Computed values

NaAgFe₂S₄ [P2₁] / r²SCAN / largest atomic moment 3.32 μB / magnetisation 0.00 T / lead of parallel spins over the best other order -460 meV per magnetic atom
V2ZnSi3 [C2] / r²SCAN / energy above competing phases 60 meV/atom
yttrium(III) nitride (YN) [P6₃/mmc] / r²SCAN / density 4.98 g/cm³ / cohesive energy 6.31 eV/atom [measured: YN (Fm-3m): density = 5.89 g/cm³ (X-ray density), cohesive energy = 1197 kJ/mol (heats of formation)]
Ba₂MoTcO₆ [Fm3̄m], double counting: fixed, bands: r2scan, kelvin: 600 / r2SCAN+DMFT at 600 K with a fixed double counting, paramagnetic / paramagnet's gap by DMFT 0.0 eV / paramagnet's largest lasting local moment along one axis by DMFT 1.18 μB / largest instantaneous local moment along one axis by DMFT 1.98 μB
NbV₂C(130) surface [Cmcm] / r²SCAN / surface energy 3.0 J/m2
Ni₂Cr₂Se₅ [C2/c] / r2SCAN+rVV10 / formation energy -0.6 eV/atom
SrMnVO₅ [C2/c] / r2SCAN+U / formation energy -2.6 eV/atom
CuGaGeP₃ [C222₁] / r2SCAN+rVV10 / magnetic moment 0.0 μB/atom
VMn₂C(110) surface [Pnma] / r²SCAN / surface energy 2.4 J/m2
RhOF [Pnma] / r²SCAN / volume 12 Å³/atom
Fe2P-type dimanganese phosphide [P6̄2m] / r2SCAN+rVV10 / formation energy -0.6 eV/atom
Sn₂C [Cmcm] / r²SCAN / formation energy 0.4 eV/atom
HgAlSiSb₃ [Pm] / r2SCAN+rVV10 / volume 28 Å³/atom
VPd2 [Immm] / r²SCAN / density 10.12 g/cm³ / energy above competing phases -48 meV/atom / cohesive energy 4.60 eV/atom / states at Fermi level 0.63 per eV per atom
NiFe₁₀O₁₆ [C222₁] / r2SCAN+U / formation energy -1.7 eV/atom
Mg₃VO₄ [Pm3̄m] / HSE / Young's modulus in HSE06 305 GPa / shear modulus in HSE06 127 GPa / bulk modulus in HSE06 173 GPa / Young's modulus over density 74.3 GPa cm³/g
calcium difluoride (CaF₂) [Fddd] / an optimally tuned hybrid / calculated band gap 11.1 eV [measured: CaF2 (fluorite, Fm-3m): band gap = 12.0 eV]
CaIn₃Ge₄ [P3m1] / r²SCAN / formation energy -0.2 eV/atom
cubic perovskite silver metaniobate / r²SCAN / volume 12 Å³/atom [measured: AgNbO3 (Pbcm): volume = 12.15 Å³/atom (292 K, diffraction)]
ZnCo₂HfO₆ [R3] / r2SCAN+U / density 7.58 g/cm³ / energy above competing phases 166 meV/atom
Ti₂TaNb₇Te₁₆ [P6̄m2] / r2SCAN+rVV10 / volume 26 Å³/atom
Fe4SnSe3S2 [C2/c] / r2SCAN+rVV10 / density 4.75 g/cm³ / energy above competing phases 95 meV/atom / cohesive energy 4.11 eV/atom
GaV4O8 [C2] / r²SCAN / volume 11 Å³/atom
In2SiS5 [Pc] / r2SCAN+rVV10 / volume 25 Å³/atom